With r2SCAN0, we obtain for ordered ZnS₀.₇₅Se₀.₂₅ (space group No. 38) a calculated band gap of 4.01 eV.

Calculations on CsNa3 (space group P4/mmm) with WC yield a calculated band gap of 0.00 eV.

With rev-vdW-DF2, we obtain for CoFeTe₂ (space group No. 115) a calculated band gap of 0.00 eV.

Calculations on InYSc₂O₆ (space group No. 146) with PBE0 yield a calculated band gap of 6.32 eV.

With GGA-PBEsol, we obtain for a (11-20)-oriented ordered Sn₀.₂₅Si₀.₂₅Ge₀.₅ surface (space group No. 156) (8.2 Å film, hydrogen-capped) a calculated band gap of 1.19 eV.

Calculations on a two-dimensional (2D) nanosheet of Bi₂Te₂S (space group No. 166) (1 layer) with DFT-LDA yield a calculated band gap of 0.86 eV. As measured, bulk Bi2Te2S (R-3m) has a band gap of 0.22 eV (polycrystal, from the Seebeck coefficient against temperature).

Calculations on the (110) surface of zinc-blende GaN (space group F-43m) (6.4 Å film) with HSE06@PBE yield a calculated band gap of 2.63 eV. In the lab, bulk GaN (zincblende, F-43m) shows a band gap of 3.23 eV (direct, modulated photoreflectance).

Calculations on NiAl₂ (space group No. 164) with WC yield a calculated band gap of 0.00 eV.

Calculations on a (11-20)-oriented ordered SnS₀.₅Se₀.₅ surface (space group No. 166) (10.5 Å film) with r²SCAN yield a calculated band gap of 0.00 eV.

Calculations on a (010)-oriented Ga₂BaAs₂ surface (space group No. 14) (4.9 Å film) with HSE06@PBE yield a calculated band gap of 0.97 eV.

With GGA-PBE, we obtain for a two-dimensional (2D) nanosheet of CrVBr₃Cl₃ a calculated band gap of 0.19 eV.

With GGA-PBEsol, we obtain for a (11-20)-oriented AlScYN₃ surface (space group No. 156) (9.5 Å film) a calculated band gap of 0.85 eV.

Calculations on a sheet of InGaSe2 (space group P3m1) (3 layers) with LDA+SOC yield a calculated band gap of 0.63 eV.

With GGA-PBEsol, we obtain for HfZrGe2O8 (space group P2) a calculated band gap of 3.53 eV.

Calculations on a (010) film of TiMo (about 12 Å thick ({110} on the underlying cubic axes), with Ta for the outermost Ti) with GGA-PBEsol yield a calculated band gap of 0.00 eV.

With HSE06@PBE, we obtain for a two-dimensional (2D) nanosheet of Ge₂NI (space group No. 31) (1 layer) a calculated band gap of 1.36 eV.

Calculations on SnSiO4 (space group C2221) with GGA-PBEsol yield a calculated band gap of 3.02 eV.

With HSE, we obtain for a (11-20)-oriented Sn₃SeTe₂ surface (space group No. 164) (4.5 Å film) a calculated band gap of 1.47 eV.

Calculations on β-V₂Zn₂O₇ (space group No. 12) with HSEsol yield a calculated band gap of 3.28 eV.

Calculations on a (110)-oriented GeO₂ surface (space group No. 20) (4.4 Å film) with HSE06@PBE yield a calculated band gap of 5.35 eV. In experiments on bulk GeO2 (rutile, P42/mnm), the band gap is 4.68 eV (10 K, optical absorption).

With PBE+D4, we obtain for Ag₈LiNaCl₁₀ (space group No. 2) a calculated band gap of 1.28 eV.

With GGA-PBEsol, we obtain for Al₂Ti₂CN (space group No. 44) a calculated band gap of 0.00 eV.

Calculations on a (110)-oriented zincblende CdTe surface (6.9 Å film) with PBE0@PBE yield a calculated band gap of 2.94 eV. As measured, bulk CdTe (sphalerite, F-43m) has a band gap of 1.5 eV (at Γ).

Calculations on a (100)-oriented MgAs₂O₆ surface (space group No. 136) (6.7 Å film) with HSE06@PBE yield a calculated band gap of 3.90 eV.

With HSE, we obtain for ordered AlAs₀.₅Sb₀.₅ (space group No. 160) a calculated band gap of 1.20 eV.

With GGA-PBE, we obtain for a (11-20) surface slab of Ni₂AsI (about 8 Å thick (on the ordered crystal's own axes), with Br for the outermost I) a calculated band gap of 0.00 eV.

Calculations on NaBiTi2O6 (space group R3) with mBJ yield a calculated band gap of 3.31 eV. As measured, Bi0.5Na0.5TiO3 (rhombohedral perovskite, R3c) has a band gap of 3.3 eV.

With GGA-PBE, we obtain for a (100)-oriented AlAgLi₂N₂ surface (space group No. 31) (9.7 Å film) (remark: doubtful: the cells may differ in a second way, such as a distortion that only some of them made, so their differences needn't come from the stated change) a calculated band gap of 0.95 eV.

With HSEsol, we obtain for 1T-HfS₂ (space group No. 164) a calculated band gap of 1.54 eV. In the lab, it shows a band gap of 1.96 eV (1T octahedral layered).

With PBE0@PBE, we obtain for Ba4Zn2AsPBi2 (space group Cm) a calculated band gap of 1.48 eV.

With DFT-LDA, we obtain for a (001) surface slab of HfGe₂ (about 9 Å thick) a calculated band gap of 0.00 eV.

Calculations on a (100)-oriented Ir₂TaZrSi₂ surface (space group No. 31) (3.9 Å film) with GGA-PBE yield a calculated band gap of 0.00 eV.